Within DFT (PBEsol), Mn4HgS4Te (Cm, no. 8) (same cell size and shape as Cd4HgS4Te) is found to have a net spin moment of 2.0 μB per atom. Within DFT (PBEsol), DyIrInGa4 (P4/mmm) is found to have a net spin moment of 0.7 μB per atom. Within HLE16, RbMgCrCl6 (P312) (on the lattice of RbMgCrBr6) is found to have a net spin moment of 0.3 μB per atom. Within revTPSS, MoCoSi (F-43m) is found to have a net spin moment of 0.3 μB per atom. Within DFT (LDA), CoPd4Ni2Cu (P4mm, no. 99) (remark: doubtful: the k-mesh, or the interpolation on it, may be too coarse) is found to have a net spin moment of 0.5 μB per atom. Within SOGGA11-X, TlCrF6 (R-3, no. 148) (ε_biax = +1.5% in the (0001) plane, all other strains zero) is found to have a net spin moment of 0.4 μB per atom. Within vdW-DF2, Ag3Rh3Co6Al4 (Cm, no. 8) is found to have a net spin moment of 0.5 μB per atom. MnGeF4 (C2/c, no. 15) was studied in hybrid DFT (HSE06), where its net spin moment equals 0.8 μB per atom. La2MnIr2 (C2/m) was studied in hybrid DFT (HSE06), where its net spin moment equals 0.0 μB per atom. Within DFT (PBEsol), RuNiF6 (R-3) (on the lattice of FeNiF6) is found to have a net spin moment of 0.5 μB per atom. Within DFT (PBEsol), VSnGe (P3112) is found to have a net spin moment of 0.1 μB per atom. CrWO3 (R-3c, no. 167) was studied in DFT (r2SCAN), where its net spin moment equals 0.9 μB per atom. Within rVV10, MnFe4Co2Pd (I4/mmm, no. 139) is found to have a net spin moment of 2.2 μB per atom. Within HSEsol, ScVTa2O8 (P2, no. 3) is found to have a net spin moment of 0.2 μB per atom. Within vdW-DF2, RuNiPd4 (Amm2, no. 38) is found to have a net spin moment of 0.6 μB per atom. Cu5Fe (Cmmm, no. 65) was studied in r²SCAN+rVV10, where its net spin moment equals 0.5 μB per atom. NbMnPtAl (F-43m, no. 216) was studied in DFT (PBEsol), where its net spin moment equals 0.1 μB per atom. Within DFT (PBEsol), Mn2Cl2BrI (Cm, no. 8) (UUD spin structure) is found to have a net spin moment of 0.6 μB per atom. TiFeN (P4/nmm, no. 129) was studied in DFT (PBEsol), where its net spin moment equals 0.6 μB per atom. vanadium disilicide (Fm-3m, no. 225) was studied in rSCAN, where its net spin moment equals 0.8 μB per atom. U2CoPtGe (Pmc21, no. 26) was studied in DFT (LDA), where its net spin moment equals 0.0 μB per atom. DyCu2Pb (Fm-3m, no. 225) was studied in hybrid DFT (HSE06), where its net spin moment equals 1.2 μB per atom. Within vdW-DF-cx, VSn2PtS8 (P2/m, no. 10) is found to have a net spin moment of 0.1 μB per atom. Within HISS, GdPdGa (P-62m, no. 189) is found to have a net spin moment of 2.5 μB per atom. Fe5Ir (Cmmm, no. 65) was studied in DFT (r2SCAN), where its net spin moment equals 2.4 μB per atom. As measured, unstrained FeB (Pnma) has a saturation moment per atom of 0.549 μB (powder, magnetometry). iron monoboride (Cmcm, no. 63) (+1.5% uniaxial strain parallel to [010]) was studied in TPSS, where its net spin moment equals 0.7 μB per atom. Within WC, CrIr5As (P4/mmm, no. 123) is found to have a net spin moment of 0.1 μB per atom. LiCa2RuO6 (I4/m, no. 87) was studied in OFR2, where its net spin moment equals 0.1 μB per atom. NpAlGa (P6/mmm) was studied in DFT (PBEsol), where its net spin moment equals 1.2 μB per atom. V4O9 (Pnma, no. 62) (+0.5% uniaxial strain parallel to [010]) was studied in DFT (PBEsol), where its net spin moment equals 0.1 μB per atom. VAu5As (P4/mmm, no. 123) (same cell size and shape as VPd5As) was studied in DFT (PBEsol), where its net spin moment equals 0.3 μB per atom. Within r²SCAN+rVV10, MoSn3Te8 (P3m1, no. 156) (remark: doubtful: it relaxed to a cell whose proportions differ from the given one's by over 8%) is found to have a net spin moment of 0.0 μB per atom.